DFT results

Sc₃Pt₂Al in #71, (001) biaxial strain, ε = -3% by MACE-MPA-0 (machine-learned potential) → volume 18.6 A^3/atom
KAgPo in #129 by rSCAN → formation energy per atom -0.59 eV per atom
Pd₂PtCu in #123 by N12 → ΘD (elastic) 284.2 K
Sn₄PbGeS₂Te₄ in #8 by r2SCAN0 (remark: doubtful) → calculated lowest direct bandgap 0.927 eV
PoAlGaSe₄ in #82 by PBEsol → volume 25.8 A^3/atom
HgZn₄Te₅ in #119 by PBEsol → lowest zone-center optical phonon frequency (negative if imaginary) 25.04 cm^-1
Hf₂ZnGa in #123 by PET-MAD-S 1.6 (machine-learned potential) → G_VRH 53.88 GPa, isotropic Young's modulus in the Voigt–Reuss–Hill (VRH) scheme 138.7 GPa, second-order elastic constant C11 167.2 GPa, second-order elastic constant C12 69.20 GPa, second-order elastic constant C13 88.01 GPa, second-order elastic constant C33 152.6 GPa
Na₂Ga₂STe₃ in #156 by rVV10 → formation energy per atom -0.23 eV per atom
NiPt in #123, with the lattice vectors of RuPt by HSEsol (remark: without LO-TO splitting) → ω_max(Γ) 193 cm^-1
Mg₂Ge₂AsP₃ in #5 by r²SCAN → average high-frequency dielectric constant 8.763, n∞ (orientational average) 2.960
AlB2-type MgB2 in P6/mmm by HSE12 → calculated bandgap energy 0.00 eV; vs observed: band gap = 0 eV (a metal, no gap)
RbKTl₂BrCl₃ in #6 by r²SCAN → lowest zone-center optical phonon frequency (negative if imaginary) 25.98 cm^-1, average high-frequency dielectric constant 3.031, n∞ (orientational average) 1.741
LaCdGa₂Al in #119 by BEEF-vdW → density of states within about 0.2 eV of the Fermi energy 0.516 states/eV per atom
K₂CaCl₄ in #12, (010) biaxial strain, ε = +2% by HSE06 → calculated lowest direct bandgap 6.409 eV
LiSb₃O₄Cl₂ in #38, (100) biaxial strain, ε∥ = +3%, ε⊥ = 0 by AM05 → E_strained − E_unstrained 9.348 meV atom⁻¹, average in-plane normal stress (+ tensile, − compressive) 2.963 GPa
VO in P4/nmm, +0.75% shear strain between [100] and [001] by HSE06 (remark: doubtful: the cell may not be fully relaxed; without LO-TO splitting) → ω_max(Γ) 521 cm^-1
Ta₂TiVN₄ in #99 by MACE-MPA-0 (machine-learned potential) (remark: without LO-TO splitting) → ω_max(Γ) 602 cm^-1
KAgO₂ in #47 by SCAN → calculated bandgap energy 1.00 eV
BaAuSn₃ in #107 by r2SCAN+rVV10 → formation energy per atom -0.59 eV per atom
PbTiF₆ in #225, uniaxial [001] strain of +3%, laterally clamped by HSE06 → calculated bandgap energy 5.62 eV
In3AlAs4 in P3m1 by r²SCAN → calculated lowest direct bandgap 0.548 eV
Ag₂SnS₂Se in #36 by PBEsol → bulk elastic modulus 57 GPa
LaLu₂NO₂ in #164 by PBEsol (remark: without LO-TO splitting) → ω_max(Γ) 525 cm^-1
LiCdIrH₆ in #216 by LDA (VWN) → effective mass of electrons 0.52 m₀